Calculated properties

Calculations on orthorhombic Sr2SiO4 (space group Fddd, orthorhombic) with GGA-PBEsol yield a static dielectric constant of 8.8.

With GGA-PBEsol, we obtain for CsAgO2 (space group C2/c) (on the lattice of RbAgO2) a static dielectric constant of 6.4.

With GGA-PBEsol, we obtain for trigonal RbLiZrF6 (space group P312, trigonal) a static dielectric constant of 6.2.

With GGA-PBEsol, we obtain for rhombohedral TiSiC2 (space group R3m, rhombohedral) (remark: doubtful) a static dielectric constant of 21.1.

Calculations on CuAlS2 (space group P42/m) with GGA-PBEsol yield a static dielectric constant of 6.2. Experimentally, CuAlS2 (I-42d) has a static permittivity of 7.

With r²SCAN, we obtain for rhombohedral YAl3O6 (space group R3, rhombohedral) (+0.75% axial strain in the [0001] direction) a static dielectric constant of 13.5.

Calculations on Rb2Li2ZnCdSe4 (space group C222) with GGA-PBEsol yield a static dielectric constant of 10.8.

Calculations on tetragonal KCuCl2 (space group I-42d, tetragonal) (under biaxial strain of -0.75% in the (001) plane) with r2SCAN+D4 yield a static dielectric constant of 8.1.

With GGA-PBEsol, we obtain for rhombohedral Li4ZnAs2 (space group R-3m, rhombohedral) a static dielectric constant of 9.9.

Calculations on monoclinic Be2Zn2S3Se (space group Pm, monoclinic) with r²SCAN yield a static dielectric constant of 8.3.

With GGA-PBEsol, we obtain for rhombohedral CaB2SiO6 (space group R-3, rhombohedral) (under biaxial strain of +1% in the (11-20) plane) a static dielectric constant of 9.2.

Calculations on monoclinic RbKAs2F8 (space group C2, monoclinic) with r²SCAN yield a static dielectric constant of 6.2.